CoNi₂Cu₂ (#166) by r2SCAN meta-GGA (remark: the magnetic order is undecided) => largest atomic magnetic moment 2.01 μ_B, saturation magnetisation μ_0M_s 0.00 T, magnitude of the spin polarisation P at the Fermi energy 0.00 %, energy change from FM to the most stable non-FM ordering -2 meV per magnetic atom
Fe₁₂BP₅ (#189) by r2SCAN meta-GGA => shear modulus μ 108 GPa, E-modulus 278 GPa
Cs₂KZrSF₅ (#107) by r2SCAN meta-GGA => bulk modulus B 23 GPa
Sc₂CBr₂ (#164) by HSE06 hybrid DFT => computed smallest direct band-gap energy Eg,dir 2.04 eV
BeGa₂Te₂ (#52) by r2SCAN+rVV10 => V/N 26 Å3/atom
ZnNiFeInO₅ (#156) by r2SCAN+U => bulk modulus B 167 GPa
NaSiB₃ (#166) by r2SCAN meta-GGA => V/N 12 Å3/atom
CaMg8Tc(CN2)10 (P-3m1) by r2SCAN meta-GGA => V/N 11 Å3/atom
Mn₁₁W₃N₁₄ (#5), (100) surface by r2SCAN meta-GGA => work function 4.3 eV
CoVO₃ (#2) by r2SCAN+U => shear modulus μ 76 GPa, E-modulus 200 GPa
NaSb₂Si₂O₆N (#155) by HSE06 hybrid DFT => computed smallest direct band-gap energy Eg,dir 3.80 eV
Co₂As (#62) by r2SCAN meta-GGA => shear modulus μ 60 GPa, E-modulus 160 GPa
Sr(VO)₂(PO₄)₂ (#43) by r2SCAN+U (remark: the magnetic order is undecided) => largest atomic magnetic moment 0.75 μ_B, saturation magnetisation μ_0M_s 0.14 T, energy change from FM to the most stable non-FM ordering 0.0 meV per magnetic atom [experiment: ordered moment = 0.9 μB (powder, for V, 1.8 K, saturation magnetization per V)]
Cr₂Mo₄O₉ (#165), transition: Néel by HSE06 fit to orders => MFA antiferromagnetic ordering temperature T_N by total-energy mapping with the HSE06 hybrid functional 2125 K, paramagnetic Curie temperature θp by energy-mapping analysis with HSE06 -1734 K, magnon band width W_mag (HSE06 fit to spin configurations) 392 meV, spin-wave speed c from a spin model fitted to HSE06 energies of magnetic orderings 41.4 km s⁻¹
Ca2CrTiO6 (P21/c) by r2SCAN+U (remark: the magnetic order is undecided) => magnetic moment 0.2 μ_B/atom
Cu3HgS8 (R-3) by r2SCAN+rVV10 => bulk modulus B 84 GPa
NiGaTe₂ (#156), compare: mixture by BEEF-vdW => BEEF-vdW formation energy -0.239 eV/atom, BEEF-vdW ensemble standard deviation of the formation energy 0.085 eV/atom, ensemble error estimate for the energy with respect to the mixture of competing phases 26 meV/atom, ensemble fraction with E < E(competing-phase mixture) 2 %
AlSn₂Se₅F (#65) by r2SCAN+rVV10 => calculated density 4.66 g/cm3, signed distance to the hull of all other phases (positive above) 312 meV/atom, energy of cohesion 3.53 eV/atom, DOS at EF 0.33 per eV per atom
cubic SrHfO₃ by r2SCAN meta-GGA => magnetic moment 0.0 μ_B/atom
MgPdC (#143) by r2SCAN meta-GGA => formation energy from the elements -0.4 eV/atom
LiAg2VO4 (Cmce) by r2SCAN meta-GGA => formation energy from the elements -1.7 eV/atom
NbMn₄Al₈ (#139) by r2SCAN meta-GGA => formation energy from the elements -0.2 eV/atom
Pb₂OI₂ (#12) by r2SCAN+rVV10 => magnetic moment 0.0 μ_B/atom
SrCr₃Si (#59) by r2SCAN meta-GGA => calculated density 4.81 g/cm3, signed distance to the hull of all other phases (positive above) 43 meV/atom, energy of cohesion 3.56 eV/atom, DOS at EF 0.15 per eV per atom